MnGaNO (Pca2₁), on the lattice of ZnGaNO by AK13 -> magnetic moment per atom 1.25 μB/atom
MnPd₄ (P1̄), +0.5% uniaxial strain along [010] by GGA-PBEsol -> magnetic moment per atom 0.00 μB/atom
MoNi7 (Fm-3m), -4.5% biaxial strain in the (001) plane by r2SCAN-L -> magnetic moment per atom 0.21 μB/atom
BaIrPtO₆ (P312), +1% biaxial strain in the (0001) plane by LDA -> magnetic moment per atom 0.25 μB/atom
Co₄FePtNi₁₂ (P1̄) by GAM -> magnetic moment per atom 1.04 μB/atom
Cd₃MnTe₄ (R3m), spins alternating (0001) planes by r²SCAN -> magnetic moment per atom 0.00 μB/atom
MnN2Se2 (P-3m1), -1.5% biaxial strain in the (0001) plane by GGA-PBEsol -> magnetic moment per atom 0.57 μB/atom
TiVCr₂N₄ (Pmm2), at 4.5 GPa by HSE06 (remark: doubtful) -> magnetic moment per atom 0.38 μB/atom
SrRh₂O₆ (P3̄1m) by GGA-PBEsol -> magnetic moment per atom 0.09 μB/atom
IrCo₅ (C2/m) by LDA -> magnetic moment per atom 1.17 μB/atom
MnNi₆Zn (P4/mmm) by r²SCAN -> magnetic moment per atom 0.81 μB/atom
MnPd₅As (P4/mmm) by v2-sregTM (remark: not the ground state) -> magnetic moment per atom 0.00 μB/atom
FeRuCo₁₆ (C2/m) by GGA-PBEsol -> magnetic moment per atom 1.58 μB/atom
Mn₇Pd₉ (I4/mmm), at 12 GPa by BEEF-vdW (remark: not the ground state) -> magnetic moment per atom 1.94 μB/atom
CrAl (I4₁/amd) by GGA-PBEsol -> magnetic moment per atom 0.53 μB/atom
ZrV₂SnSe₈ (P3̄m1), spins ferromagnetic by r2SCAN+D3(BJ) -> magnetic moment per atom 0.18 μB/atom
TiFeN (P4/nmm), spins up-up-down-down by GGA-PBEsol -> magnetic moment per atom 0.00 μB/atom
spinel CuCr₂Te₄, spins parallel by LDA -> magnetic moment per atom 0.74 μB/atom [observed: CuCr2Te4 (Fd-3m): net moment = 0.714 μB/atom (roughly)]
Fe₂PtPdNi₄ (P4/mmm) by PBEsol+SOC -> magnetic moment per atom 1.16 μB/atom
Cs2RuCl2Br4 (I4/mmm) by PBEsol+SOC -> magnetic moment per atom 0.22 μB/atom
V3HfCN3 (P4/mmm) by rVV10 (remark: doubtful) -> magnetic moment per atom 0.01 μB/atom
HfFe4Zr (F-43m), +2% uniaxial strain along [001], other dimensions held by LDA -> magnetic moment per atom 0.84 μB/atom
Co₅Ni₂Ge₄ (P3m1) by mBEEF -> magnetic moment per atom 0.56 μB/atom
La₂MnIr₄As₃ (P4̄m2) by PBEsol+SOC (remark: not the ground state) -> magnetic moment per atom 0.21 μB/atom
GdAlH₆ (R3̄m) by LDA -> magnetic moment per atom 0.88 μB/atom
MnCoIn (I4mm) by r²SCAN -> magnetic moment per atom 1.73 μB/atom
HfMnRhFe (P4₂22) by r²SCAN -> magnetic moment per atom 1.13 μB/atom
vanadium ditelluride (P6̄m2), spins ferromagnetic by optPBE-vdW -> magnetic moment per atom 0.33 μB/atom
Y₂CoWO₆ (R3̄), spins ferromagnetic by r2SCAN+rVV10 -> magnetic moment per atom 0.30 μB/atom
SrMnSeO₆ (P312) by PBEsol+SOC -> magnetic moment per atom 0.33 μB/atom
Sr2MnWO6 (P21/c), +0.8% biaxial strain in the (100) plane by HSE06 (remark: not the ground state) -> magnetic moment per atom 0.50 μB/atom
5H-BaCrO₃ by OFR2 (remark: not the ground state) -> magnetic moment per atom 0.40 μB/atom